Within rev-vdW-DF2, Pb2PtS6 (space group C2/m) is found to have a volume of 21 Å³ per atom.
FeInRh₂ (space group P4/mmm, no. 123) (uniaxial strain ∥ [100]: -3%) was studied in hybrid DFT (HSE06), where its lowest optical phonon at the zone centre (negative if imaginary) equals 134.0 cm⁻¹.
CoPtNi (space group Imm2) was studied in PET-OMat-S (machine-learned potential), where its bulk modulus equals 171 GPa.
AlNiPtTi (space group F4̄3m, no. 216) was studied in PET-OMat-S (machine-learned potential), where its formation energy equals -0.8 eV per atom.
CoNiSc₂Zn₂Zr₂ (space group I4mm, no. 107) was studied in r2SCAN+SOC (remark: doubtful: the average over energy may be far from the value at the Fermi level itself, and can even change the other way), where its density of states within about 0.2 eV of the Fermi level equals 0.746 states/eV per atom.
CdHg₃STe₃ (space group Amm2, no. 38) was studied in DFT (r2SCAN), where its lattice constant a equals 4.525 Å, its lattice constant b equals 9.069 Å, its lattice constant c equals 12.82 Å, its density equals 7.128 g/cm³, its mean distance to the nearest neighbour equals 2.708 Å and its shortest distance from S to its first shell of neighbours equals 2.622 Å.
Sr2As2O2S3 (space group C2/m) was studied in hybrid DFT (HSE06), where its calculated band gap equals 1.8 eV.
Within DFT (r2SCAN), Al₂AsNa₆P₃ (space group Cm, no. 8) is found to have a static dielectric constant of 15.
Within DFT (r2SCAN), GeSi₃ (space group Cc, no. 9) (uniaxial ε_[100] = +3%, ε_⊥ = 0) is found to have a density of states within about 0.2 eV of the Fermi level of 0.050 states/eV per atom, an energy relative to the unstrained cell of 9.168 meV/atom and a uniaxial stress, positive in tension of 5.058 GPa.
Within DFT (LDA), GaHfIrMg (space group F4̄3m, no. 216) is found to have a Poisson's ratio (Hill average) of 0.351.
Within DFT (r2SCAN), Co₄NbTa₄W₂Zr (space group Amm2, no. 38) (+0.75% isotropic strain within the (001) plane) is found to have a lowest optical phonon at the zone centre (negative if imaginary) of 78.18 cm⁻¹.
Ag₂GaGeSr (space group I4mm, no. 107) was studied in MACE-MPA-0 (machine-learned potential), where its elastic constant C44 equals 27.36 GPa, its Poisson's ratio (Hill average) equals 0.313, its longitudinal speed of sound in a polycrystal equals 3.599 km/s, its transverse speed of sound in a polycrystal equals 1.878 km/s and its elastic Debye temperature equals 221.9 K.
As measured, BP (F-43m) has a band gap of 2.2 eV (powder, optical spectroscopy). Within r2SCAN+D3(BJ), zinc-blende BP is found to have a calculated band gap of 1.4 eV.
Within DFT (r2SCAN), AuO₂Sc (space group R3̄m, no. 166) (+2% isotropic strain within the (0001) plane) is found to have an energy relative to the unstrained cell of 6.827 meV/atom and a mean in-plane stress, positive in tension of 4.117 GPa.
AgNb₅ (space group Cmmm, no. 65) (uniaxial strain ∥ [100]: -3%) was studied in MACE-MPA-0 (machine-learned potential), where its lowest optical phonon at the zone centre (negative if imaginary) equals 76.19 cm⁻¹.
Within DFT-PBEsol, SrPdBi2O6 (space group R3) is found to have a calculated smallest direct gap of 1.087 eV.
Within hybrid DFT (HSE06), AgCu₃Pt (space group R3m, no. 160) is found to have a calculated band gap of 0.0 eV.
Within DFT-PBEsol, InPtRu₂ (space group I4/mmm, no. 139) is found to have a formation energy of 0.1 eV per atom.
Within HSE06+D3(BJ), 3R-MoS₂ (-0.8% isotropic strain within the (0001) plane) is found to have a calculated smallest direct gap of 2.310 eV.
Cd3Be2SeTe4 (space group I-4m2) was studied in hybrid DFT (HSE06), where its calculated band gap equals 1.8 eV.
As measured, OZn (phase not stated) has a band gap of 3.2 eV (near room temperature). Within DD-r2SCANH, OZn (space group I4cm, no. 108) is found to have a calculated band gap of 3.2 eV.
Within HSE03, AlCoSi (space group P2₁/m, no. 11) (at 3 GPa) is found to have a density of states within about 0.2 eV of the Fermi level of 0.378 states/eV per atom.
MoSe₃ (space group P6₃22, no. 182) was studied in SG4, where its volume equals 22 Å³ per atom.
Experimentally, unstrained FeRbSe2 (C2/c) has an ordered moment of 2.66 μB (for Fe, moment perpendicular to chain). FeRbSe₂ (space group C2/c, no. 15) (+1.6% isotropic strain within the (010) plane) was studied in HSE12s, where its largest spin moment on one atom equals 3.893 μB.
CN₃Ta₃Ti (space group P4mm, no. 99) was studied in DFT-PBEsol, where its volume equals 10 Å³ per atom.
Within DFT-PBEsol, BaInPdSi₂ (space group I4mm, no. 107) is found to have a resistivity times mean free path, ρλ (in the basal plane) of 21.07 10⁻¹⁶ Ω m², a resistivity times mean free path, ρλ (along c) of 19.04 10⁻¹⁶ Ω m², a Poisson's ratio (Hill average) of 0.296, a longitudinal speed of sound in a polycrystal of 4.450 km/s, a transverse speed of sound in a polycrystal of 2.395 km/s and an elastic Debye temperature of 285.1 K.
Ca₂FP (space group Pmmn, no. 59) (+2% isotropic strain within the (001) plane) was studied in LDA (VWN), where its calculated band gap equals 1.1 eV.
Cd₂Ge₂P₃Sb (space group C2, no. 5) was studied in hybrid DFT (HSE06), where its calculated band gap equals 1.1 eV.
Within hybrid DFT (HSE06), Ca3CdF8 (space group Pm-3m) is found to have a calculated band gap of 7.2 eV.
Cd₂MgO₅Zn₂ (space group R3m, no. 160) (+2% isotropic strain within the (101̄0) plane) was studied in DFT-PBEsol, where its lowest optical phonon at the zone centre (negative if imaginary) equals 34.21 cm⁻¹.
Within hybrid DFT (HSE06), Ir₂Si (space group P6̄2m, no. 189) is found to have a volume of 14 Å³ per atom.
Experiment gives InSb (F-43m) a volume of 33.85 Å³/atom (diffraction). wurtzite InSb was studied in DFT (LDA), where its volume equals 33 Å³ per atom.